First-principles data

| Compound | Space group | Theory | Average volume per atom [Å^3/atom] | experiment |
|---|---|---|---|---|
| CdO | Pm-3n | N12 | 20 | CdO (Fm-3m): volume 12.94 Å³/atom (diffraction) |